DFT results

We ran DFT (PBEsol) on Ga2AlP2Sb [I-4m2] and found that its formation energy is -0.31 eV/atom.
We ran DFT (PBEsol) on tetragonal HfTaCN [No. 123] and found that its formation energy is -1.15 eV/atom.
When cubic intermetallic Hf2CuAl [No. 225] is calculated with DFT (PBEsol), the formation energy is -0.19 eV/atom.
We ran optB88-vdW on CaC2-I [I4/mmm] and found that its formation energy is -0.25 eV/atom. Measurements on it find a formation enthalpy of -59.8 kJ/mol (C11, 298 K).
When trigonal gold silver antimonide AuAg2Sb [No. 164] is calculated with DFT (PBEsol), the formation energy is 0.10 eV/atom.
When cubic cesium rubidium iodide Cs3RbI4 [No. 221] is calculated with PET-OMAD-S (machine-learned potential), the formation energy is -1.65 eV/atom.
We ran DFT-LDA on rhombohedral LuBS3 [No. 167] and found that its formation energy is -1.23 eV/atom.
We ran DFT (PBEsol) on C15 HfW2 [Fd-3m] and found that its formation energy is -0.16 eV/atom.
We ran PET-OMAD-S (machine-learned potential) on trigonal indium gallium aluminum phosphide InGaAlP3 [No. 156] and found that its formation energy is -0.37 eV/atom.
When trigonal Ga2PSb [No. 156] is calculated with DFT (PBEsol), the formation energy is -0.17 eV/atom.
When tetragonal InGa2PBi2 [No. 119] is calculated with DFT-LDA, the formation energy is -0.01 eV/atom.
When hexagonal tantalum titanium carbide TaTiC2 [No. 187] is calculated with r2SCAN+SOC, the formation energy is -0.76 eV/atom.
When tetragonal intermetallic NiCuAl2 [No. 123] is calculated with PET-OMat-S (machine-learned potential), the formation energy is -0.44 eV/atom.
We ran r2SCAN meta-GGA on orthorhombic silicon carbide [No. 44] and found that its formation energy is 0.17 eV/atom. When SiC (F-43m) is measured, the formation enthalpy is -73.1 kJ/mol (give or take 0.033, at 298 K).
When tetragonal vanadium zirconium titanium nitride VZrTiN3 [No. 107] is calculated with DFT (PBEsol), the formation energy is -1.62 eV/atom.
When trigonal GaAl2AsP2 [No. 156] is calculated with PET-OMat-S+D3(BJ) (machine-learned potential), the formation energy is -0.46 eV/atom.
We ran DFT (PBE) on hexagonal intermetallic LaPd2 [No. 191] and found that its formation energy is -0.72 eV/atom.
When monoclinic cadmium mercury sulfide Cd3HgS4 [No. 8] is calculated with DFT (PBEsol), the formation energy is -0.51 eV/atom.
When tetragonal Si3HfCN3 [No. 99] is calculated with DFT (PBEsol) (remark: doubtful), the formation energy is -0.46 eV/atom.
When YCu [Pm-3m] is calculated with PET-OMAD-S (machine-learned potential), the formation energy is -0.23 eV/atom. In experiments on it, the formation enthalpy is -39 kJ/mol.
We ran DFT-LDA on cubic In4P3Sb [No. 215] and found that its formation energy is -0.14 eV/atom.
We ran MACE-MPA-0 (machine-learned potential) on NiAs-type magnesium selenide and found that its formation energy is -1.24 eV/atom. When MgSe (rocksalt, Fm-3m) is measured, the formation enthalpy is -272.3 kJ/mol (298 K).
When hexagonal intermetallic CaPd5 [No. 191] is calculated with MACE-MPA-0 (machine-learned potential), the formation energy is -0.37 eV/atom.
We ran PET-OMat-S (machine-learned potential) on rock-salt titanium mononitride [No. 225] and found that its formation energy is -1.78 eV/atom. Experiment gives it a formation enthalpy of -336.2 kJ/mol, or -1.742 eV/atom (B1, 298 K).
We ran DFT (PBEsol) on tetragonal calcium nickel silicide CaNi2Si2 [No. 139] and found that its formation energy is -0.69 eV/atom.
We ran DFT-LDA on YPd2Sn [Fm-3m] and found that its formation energy is -0.91 eV/atom.
We ran PET-OMAD-S (machine-learned potential) on tetragonal intermetallic La2Bi [No. 139] and found that its formation energy is -0.72 eV/atom.
When Ru2GeTa [P4/mmm] is calculated with r2SCAN meta-GGA (remark: doubtful), the formation energy is -0.30 eV/atom.
When CdZnS2 [P3m1] is calculated with DFT (PBEsol), the formation energy is -0.69 eV/atom.
When tetragonal B2NAs [No. 115] is calculated with r2SCAN meta-GGA, the formation energy is 0.02 eV/atom.
When Ag2InGaTe4 [I-4] is calculated with PET-OMAD-S (machine-learned potential), the formation energy is -0.21 eV/atom.
We ran DFT (PBE) on tetragonal intermetallic TiNbAl2 [No. 119] and found that its formation energy is -0.34 eV/atom.